Simulation summary

Task: estimate the PET-OMat-S (machine-learned potential) result for hexagonal AlBTa2 [P63/mmc].
Answer: Voigt–Reuss–Hill shear modulus 107.5 GPa, isotropic Young's modulus in the Voigt–Reuss–Hill (VRH) scheme 265.2 GPa, stiffness matrix element C11 286.5 GPa, stiffness matrix element C12 96.68 GPa, stiffness matrix element C13 111.2 GPa and stiffness matrix element C33 285.5 GPa

Q: What does r2SCAN give for hexagonal CNNbTa [P-6m2]?
A: The electronic density of states near the Fermi level (within about 0.2 eV) is 0.490 states/eV per atom.

Q: What does HSE06 give for Bi2AlGaO6 [Cm]?
A: The formation energy from the elements is -1.8 eV atom⁻¹.

Q: What does r2SCAN give for rhombohedral AlAsPSb [R3m]?
A: The mass density is 3.918 g cm⁻³, the avg. NN distance r_NN is 2.495 angstrom, the lattice parameter a is 3.948 angstrom, the unit cell dimension c is 47.97 angstrom and the mean distance d_avg of the 4 nearest atoms from the Sb site is 2.831 angstrom.

Q: What does r2SCAN give for tetragonal AuCa2Mg [P4/mmm]?
A: The formation energy from the elements is -0.4 eV atom⁻¹.

Q: What does PBEsol give for orthorhombic AsPtS [Pmn21]?
A: The lowest zone-center optical phonon frequency (negative if imaginary) is 83.54 1/cm, the electron-phonon coupling constant λ is 0.732 and the electron mean free path λ (300 K) is 3.458 nm.

Q: What does LDA give for trigonal GeSi5 [P3m1]?
A: The formation energy from the elements is 0.0 eV atom⁻¹.

Q: What does PBE0 give for trigonal O6Ru2Sr [P-31m] ((0001) plane strained biaxially by -4.5%, remaining dimensions unchanged) (remark: doubtful)?
A: The calculated band gap E_g is 0.9 eV.
Experiment gives unstrained O6Ru2Sr (P-31m) a band gap of 0.4 eV (single crystal, 10 K, Ru L3 RIXS).

Q: What does r2SCAN give for cubic NTaZr3 [Pm-3m]?
A: The ν_VRH is 0.272, the longitudinal acoustic velocity (polycrystalline average) is 5.702 km s⁻¹, the S-wave velocity of the polycrystalline material is 3.191 km s⁻¹ and the Debye temperature from elastic wave velocities is 402.3 K.

Task: estimate the PBEsol result for Cs2FCl [R-3m].
Answer: Voigt–Reuss–Hill shear modulus 8.13 GPa, isotropic Young's modulus in the Voigt–Reuss–Hill (VRH) scheme 21.36 GPa, stiffness matrix element C11 27.23 GPa, stiffness matrix element C12 13.21 GPa and stiffness matrix element C13 15.50 GPa

Q: What does PBEsol give for tetragonal Cr2NbTa3 [P4/mmm]?
A: The lowest zone-center optical phonon frequency (negative if imaginary) is 54.10 1/cm.

Q: What does r2SCAN give for Ti2PtPdGa2 [P-6m2] (at 4 GPa)?
A: The lowest zone-center optical phonon frequency (negative if imaginary) is 85.45 1/cm.

Task: estimate the r²SCAN+rVV10 result for monoclinic AlO4V [C2/m].
Answer: V/N 11 Å³/atom

Task: estimate the Stillinger-Weber (force field) result for trigonal HgS3Se3Zn5 [P3m1].
Answer: bulk elastic modulus 76 GPa

Q: What does r2SCAN give for Ag4Hg2Si2Te5Se3 [P1]?
A: The bulk elastic modulus is 31 GPa.

Q: What does LDA give for Ge4SSe2Te [P4mm] (remark: doubtful: the gap is so narrow that the bands may be crossed or inverted)?
A: The calculated E_g (direct) is 0.315 eV.

Task: estimate the HSE06 result for orthorhombic Al3GaN3P [Amm2] (at a pressure of 3 GPa).
Answer: V/N 12 Å³/atom

Task: estimate the PBEsol result for Ca2Rh3In [R-3m].
Answer: V/N 19 Å³/atom

Q: What does HISS give for tetragonal Ag2PtY3 [P4/mmm]?
A: The V/N is 23 Å³/atom.

Q: What does rSCAN give for trigonal At3CsRb2 [P-3m1] (+1% biaxial strain parallel to (0001))?
A: The V/N is 58 Å³/atom.

Task: estimate the r²SCAN+D4 result for monoclinic Ag2In2SSe3 [C2] (remark: doubtful: it includes the strain energy of another functional's geometry).
Answer: energy relative to the composition-weighted average of AgInSe2 and AgInS2 in their I-42d forms 0.939 meV/atom

Task: estimate the PBEsol result for triclinic B2BaO3S3Zr [P1] (remark: without LO-TO splitting).
Answer: highest phonon wavenumber at q = 0 (without LO–TO splitting) 1227 1/cm

Q: What does SevenNet-0 (machine-learned potential) give for HfNb3Ga2N2 [P3m1]?
A: The stiffness matrix element C44 is 52.98 GPa, the ν_VRH is 0.378, the longitudinal acoustic velocity (polycrystalline average) is 5.067 km s⁻¹, the S-wave velocity of the polycrystalline material is 2.245 km s⁻¹ and the Debye temperature from elastic wave velocities is 307.2 K.

Task: estimate the PBEsol result for orthorhombic CGeSi [Imm2] (under uniaxial strain of +3% in the [100] direction) (remark: without LO-TO splitting).
Answer: highest phonon wavenumber at q = 0 (without LO–TO splitting) 647 1/cm